Calculated properties

Experimentally, unstrained AlCuO2 (delafossite, R-3m) has a highest zone-centre phonon of 767 cm⁻¹ (powder, Raman spectroscopy). When 2H-AlCuO2 (P63/mmc) (under biaxial strain of -3.6% in the (0001) plane, other dimensions fixed) is calculated with DFT (PBE) (remark: without LO-TO splitting), the highest Γ-point phonon frequency is 871 cm^-1.

When AlGaN2 (P4/mmm) (-3% uniaxial deformation along [001]) is calculated with DFT (PBE) (remark: without LO-TO splitting), the highest Γ-point phonon frequency is 688 cm^-1.

Experimentally, unstrained InS (Pnnm) has a highest zone-centre phonon of 317.6 cm⁻¹ (single crystal, 300 K, Raman scattering). We ran PBE+D3(BJ) on InS (C2/m) (+1% biaxial strain in the (001) plane) (remark: without LO-TO splitting) and found that its highest Γ-point phonon frequency is 286 cm^-1.

When a nanosheet of GeS is calculated with MS2 (remark: without LO-TO splitting), the highest Γ-point phonon frequency is 359 cm^-1.

When O6PbSnSrTi (P4mm) is calculated with DFT (PBEsol) (remark: without LO-TO splitting), the highest Γ-point phonon frequency is 745 cm^-1.

When MgS4Sc2 (Fd-3m) is calculated with WC (remark: without LO-TO splitting), the highest Γ-point phonon frequency is 363 cm^-1.

We ran DFT (PBE) on InNaS (P4/mmm) (remark: without LO-TO splitting) and found that its highest Γ-point phonon frequency is 215 cm^-1.

We ran GFN1-xTB (tight binding) on Nb4S6SeTe (P3m1) (remark: without LO-TO splitting) and found that its highest Γ-point phonon frequency is 367 cm^-1.

We ran DFT (PBE) on AuIn (P4/mmm) (+3% uniaxial strain along [001], other dimensions held) (remark: without LO-TO splitting) and found that its highest Γ-point phonon frequency is 74 cm^-1.

When Hf (P6/mmm) is calculated with DFT (PBE) (remark: without LO-TO splitting), the highest Γ-point phonon frequency is 111 cm^-1.

When PtS (P42/mmc) (+2% biaxial strain in the (001) plane, other dimensions held) is calculated with optB88-vdW (remark: without LO-TO splitting), the highest Γ-point phonon frequency is 435 cm^-1.

When zinc-blende SiSn (-3% equibiaxial strain in (111)) is calculated with GFN1-xTB (tight binding) (remark: without LO-TO splitting), the highest Γ-point phonon frequency is 376 cm^-1.

We ran r2SCAN meta-GGA on As2In3P (Pmm2) (under biaxial strain of +2% in the (001) plane, other dimensions fixed) (remark: without LO-TO splitting) and found that its highest Γ-point phonon frequency is 305 cm^-1.

We ran SevenNet-0 (machine-learned potential) on AlAs4Ga4N (R3m) (remark: without LO-TO splitting) and found that its highest Γ-point phonon frequency is 550 cm^-1.

As measured, INa (Fm-3m) has a highest zone-centre phonon of 115 cm⁻¹ (film, far-infrared transmission). When NaCl-type INa (uniaxial ε_[111] = -4.5%, ε_⊥ = 0) is calculated with r2SCAN meta-GGA (remark: doubtful: differences from other cells or methods may come from unequal k-meshes, smearings or other settings; without LO-TO splitting), the highest Γ-point phonon frequency is 130 cm^-1.

When InN3ScY (P-3m1) is calculated with PET-OMAD-S (machine-learned potential) (remark: without LO-TO splitting), the highest Γ-point phonon frequency is 601 cm^-1.